We ran GGA-PBEsol on ZrSc₂Cd (P4/mmm) (under biaxial strain of +2.25% in the (001) plane, other dimensions fixed) and found that its density of states within about 0.2 eV of the Fermi level is 1.055 states/eV per atom, its mean Fermi velocity is 2.308 10⁵ m/s, its energy relative to the unstrained cell is 9.803 meV/atom and its mean in-plane stress, positive in tension is 3.298 GPa.
We ran LDA on Ru₂Sb₃ (R3̄c) and found that its density of states within about 0.2 eV of the Fermi level is 0.646 states/eV per atom.
When CoMoWTi (Imm2) (at the lattice parameters of TiNbMoCo) is calculated with GGA-PBEsol, the density of states within about 0.2 eV of the Fermi level is 1.067 states/eV per atom, the mean Fermi velocity is 3.063 10⁵ m/s, the spin polarisation near the Fermi level is 6.08 %, the shear modulus (Hill average) is 66.48 GPa, the Young's modulus (Hill average) is 178.6 GPa and the largest spin moment on one atom is 0.914 μB.
We ran LDA (VWN) on Ni₂PdPtMn₂ (P4/mmm) and found that its density of states within about 0.2 eV of the Fermi level is 1.199 states/eV per atom, its spin polarisation near the Fermi level is -10.78 % and its largest spin moment on one atom is 3.397 μB.
When CuRuMg₂ (P4/mmm) (biaxial ε_∥ = +3%, (110) plane) is calculated with r²SCAN, the density of states within about 0.2 eV of the Fermi level is 0.453 states/eV per atom, the mean Fermi velocity is 4.534 10⁵ m/s, the energy relative to the unstrained cell is 14.99 meV/atom and the mean in-plane stress, positive in tension is 5.264 GPa.
When PuS (Pm-3m) is calculated with GGA-PBEsol, the density of states within about 0.2 eV of the Fermi level is 1.875 states/eV per atom, the mean Fermi velocity is 1.064 10⁵ m/s, the spin polarisation near the Fermi level is 89.91 %, the shear modulus (Hill average) is 49.77 GPa, the Young's modulus (Hill average) is 126.8 GPa and the elastic constant C11 is 163.6 GPa.
When GaNiPdMn (I4̄m2) (biaxial ε_∥ = +2%, (001) plane) is calculated with TASK, the density of states within about 0.2 eV of the Fermi level is 0.357 states/eV per atom, the mean Fermi velocity is 7.172 10⁵ m/s, the spin polarisation near the Fermi level is 2.20 % and the largest spin moment on one atom is 4.066 μB.
We ran LDA on Bi₂InAu₂ (P6₃/mmc) and found that its density of states within about 0.2 eV of the Fermi level is 0.368 states/eV per atom.
When In₃PdIrHf₃ (P6̄) is calculated with HSE, the density of states within about 0.2 eV of the Fermi level is 0.308 states/eV per atom.
We ran r²SCAN+rVV10 on IrW (Cmmm) (under +1.5% shear between [001] and [100]) and found that its density of states within about 0.2 eV of the Fermi level is 0.696 states/eV per atom and its mean Fermi velocity is 4.162 10⁵ m/s.
When Zr4FeCo (I422) is calculated with WC, the density of states within about 0.2 eV of the Fermi level is 0.942 states/eV per atom.
We ran r²SCAN on L12 NbCo3 (Pm-3m) (+0.8% uniaxial strain along [001]) and found that its density of states within about 0.2 eV of the Fermi level is 0.773 states/eV per atom, its mean Fermi velocity is 2.930 10⁵ m/s, its energy relative to the unstrained cell is 0.601 meV/atom and its uniaxial stress, positive in tension is 2.246 GPa.
When PdGeSe₄ (P2/m) (under biaxial strain of +3% in the (100) plane, other dimensions fixed) is calculated with r²SCAN+D3(BJ), the density of states within about 0.2 eV of the Fermi level is 0.138 states/eV per atom, the energy relative to the unstrained cell is 20.10 meV/atom and the mean in-plane stress, positive in tension is 4.551 GPa.
When ZnRhSi2 (P4/nmm) (+4.5% uniaxial strain along [010], other dimensions held) is calculated with HSE, the density of states within about 0.2 eV of the Fermi level is 0.268 states/eV per atom, the energy relative to the unstrained cell is 14.72 meV/atom and the uniaxial stress, positive in tension is 6.795 GPa.
When Ir₂MgSi₂ (Pmmn) is calculated with r²SCAN, the density of states within about 0.2 eV of the Fermi level is 0.278 states/eV per atom.
We ran vdW-DF2 on Co5CuAl4 (P4/mmm) (at 2.5 GPa) and found that its density of states within about 0.2 eV of the Fermi level is 0.648 states/eV per atom and its largest spin moment on one atom is 0.000 μB.
When Ta2RuC (P63/mmc) (at 15 GPa) is calculated with HSE, the density of states within about 0.2 eV of the Fermi level is 0.444 states/eV per atom.
We ran BLYP on Ru9Al (P-6m2) (on the lattice of Ru9Co) and found that its density of states within about 0.2 eV of the Fermi level is 0.770 states/eV per atom.
When V₂CTe (P6₃/mmc) is calculated with MS-PBEl, the density of states within about 0.2 eV of the Fermi level is 0.878 states/eV per atom.
We ran optB88-vdW+SOC on Sn₂Cr (P6₂22) and found that its density of states within about 0.2 eV of the Fermi level is 0.837 states/eV per atom, its largest spin moment on one atom is 3.494 μB and its largest orbital moment on one atom, in size is 0.017 μB.
We ran HSE on silicon telluride (P3̄1m) (under +1.5% shear between [11̄00] and [112̄0]) and found that its density of states within about 0.2 eV of the Fermi level is 0.311 states/eV per atom.
When tantalum diboride (R3̄m) is calculated with TPSS, the density of states within about 0.2 eV of the Fermi level is 0.106 states/eV per atom.
Measurements on unstrained MnCo2Ge (Fm-3m) find an ordered moment of 3.25 μB (for Mn, XMCD). When MnCo2Ge (Fm-3m) (-1.5% biaxial strain in the (001) plane) is calculated with PBEsol+SOC, the density of states within about 0.2 eV of the Fermi level is 0.321 states/eV per atom, the largest spin moment on one atom is 2.979 μB and the largest orbital moment on one atom, in size is 0.027 μB.
When NbHf₂S₃Te₃ (P3m1) (biaxial ε_∥ = -1%, (0001) plane) is calculated with EV93, the density of states within about 0.2 eV of the Fermi level is 0.501 states/eV per atom.
When Hf₂Si₃N₅ (I4/mmm) is calculated with LDA, the density of states within about 0.2 eV of the Fermi level is 0.209 states/eV per atom.
When Ta8Pb (I4/mmm) is calculated with r²SCAN+rVV10, the density of states within about 0.2 eV of the Fermi level is 0.939 states/eV per atom.
We ran r²SCAN+rVV10 on iron(III) iodide (P6₃/mcm) (at the lattice parameters of RuI₃) (remark: doubtful) and found that its density of states within about 0.2 eV of the Fermi level is 0.584 states/eV per atom.
We ran GGA-PBEsol on PtPdB (P2/m) (biaxial ε_∥ = +0.75%, (001) plane) and found that its density of states within about 0.2 eV of the Fermi level is 0.278 states/eV per atom, its energy relative to the unstrained cell is 0.836 meV/atom and its mean in-plane stress, positive in tension is 1.255 GPa.
We ran LDA on SnPt₄Sc₅ (P4/mmm) and found that its density of states within about 0.2 eV of the Fermi level is 0.665 states/eV per atom.
When A15 Ta3Au (Pm-3n) (-1.2% uniaxial strain along [110]) is calculated with TASK, the density of states within about 0.2 eV of the Fermi level is 1.204 states/eV per atom.
We ran HSE on In₂Y₂La₂O (I4/mmm) and found that its density of states within about 0.2 eV of the Fermi level is 0.310 states/eV per atom, its shear modulus (Hill average) is 40.13 GPa, its Young's modulus (Hill average) is 98.98 GPa, its elastic constant C11 is 122.8 GPa, its elastic constant C12 is 48.96 GPa and its elastic constant C13 is 28.92 GPa.
When In₆Mg₂SrBa (C222) (biaxial ε_∥ = -1.5%, (001) plane) is calculated with TM, the density of states within about 0.2 eV of the Fermi level is 0.310 states/eV per atom.